Calculated properties

L12 PtCo3, under 20 GPa pressure; EAM (force field); minimum optical phonon frequency ω_min at the Γ point (imaginary modes negative) 169.1 cm-1
Cu2GaBSe4 (I-4); PBEsol; atomic volume 18.9 Å³/atom
MoHfC2 (P4/mmm); PBE+SOC; N(E) within ~0.2 eV of EF 0.402 states/eV per atom; average vF 6.513 10⁵ m/s
molybdenum (Fm-3m); spline MEAM (force field); E − E_bcc 391.5 meV per atom
GaAl3O6 (R-3), R-3 order with 50% unlike pairs; HSE06@PBE; calculated energy gap 6.72 eV; vs experimental value: GaAl3O6 (alloy, R-3c): band gap = 7.88 eV (film, XPS energy-loss onset)
Pb2SSe (R-3m), -0.5% uniaxial strain along [1-100]; PET-MAD-S 1.6 (machine-learned potential) (remark: without LO-TO splitting); highest-frequency Γ mode without LO–TO splitting 188 cm-1
aluminum antimonide, -4.5% (001) biaxial strain, out-of-plane dimension fixed; LDA (remark: without LO-TO splitting); highest-frequency Γ mode without LO–TO splitting 356 cm-1; vs experimental value: unstrained AlSb (F-43m): highest zone-centre phonon = 319 cm⁻¹ (infrared reststrahlen reflectivity)
NbMo3S8 (P-6m2); r2SCAN+D3(BJ); crystallographic density Dx 4.844 g/cm³; ⟨dNN⟩ 2.417 angstrom; lattice constant a 3.209 angstrom; unit cell dimension c 24.49 angstrom; average distance from the Nb site to its 6 nearest neighbors 2.442 angstrom